Calculated properties

ZrPtGe2 (space group P4/nmm); vdW-DF3-opt1; cell volume per atom 17.1 Å³ per atom
BeCd2ZnTe4 (space group R3m, rhombohedral), (0001)-plane biaxial strain: +1%; PBEsol; strain energy 1.466 meV atom⁻¹; mean in-plane stress (negative in compression) 0.790 GPa
Y2AuZnSi2 (space group P-6m2); PBEsol (remark: without LO-TO splitting); highest optical phonon frequency at Γ 354 cm⁻¹
Sr4GeSeI2 (space group P2/m, monoclinic), lattice fixed to that of Sr4GeTeI2; r2SCAN (remark: without LO-TO splitting); highest optical phonon frequency at Γ 164 cm⁻¹
ScZnAg2 (space group P4mm, tetragonal), lattice fixed to that of ScAuAg2; r2SCAN; in-plane ρλ product 12.14 10⁻¹⁶ Ω m²; c-axis resistivity–mean free path product 11.49 10⁻¹⁶ Ω m²
vanadium digermanide (VGe2) (space group Fddd, orthorhombic); HSEsol+SOC; calculated E_gap 0.00 eV
Al5C3N (space group P6_3mc, hexagonal), uniaxial strain ∥ [11-20]: -0.5%; PBEsol; strain energy 0.255 meV atom⁻¹; σ_uniaxial (tensile > 0) -1.446 GPa
ordered NiSn1.25Ge0.75 (space group P-43m, cubic); optB86b-vdW; cell volume per atom 18.7 Å³ per atom
Ti2Mo2N3 (space group C2/m, monoclinic); r2SCAN; volumetric mass density 7.257 g/cm^3; average nearest-neighbor distance 2.080 Å; cell parameter a 9.876 Å; b 2.938 Å; c lattice constant 5.319 Å; β (conventional cell) 102.2 degrees
PtPd2Cd (space group P4/mmm, tetragonal); PBEsol; incompressibility 186 GPa
wolframite-type magnesium tungsten oxide (space group P2/c, monoclinic), (001)-plane biaxial strain: +1%; HSE06; calculated E_gap 4.94 eV; vs measured: unstrained MgWO4 (wolframite, monoclinic, P2/c): band gap 4.06 eV
HfZr2Rh6Ga3 (space group Immm, orthorhombic), pressurized to 7.5 GPa; PBEsol+DMFT; calculated E_gap 0.00 eV
tetragonal germanium arsenide; GAM; cell volume per atom 22.5 Å³ per atom
In4Ga3P3As4 (space group R3m, rhombohedral), uniaxial strain ∥ [0001]: -3%; r2SCAN; wavenumber of the lowest-lying optical phonon at the Brillouin zone centre (negative if imaginary) 30.57 cm⁻¹
MgNi2Sb (space group Fm-3m); SevenNet-0 (machine-learned potential) (remark: without LO-TO splitting); highest optical phonon frequency at Γ 270 cm⁻¹
Mg2Hg4SeS5 (space group Cm, monoclinic); rSCAN; directionally averaged hole effective mass (harmonic mean) 0.274 m_e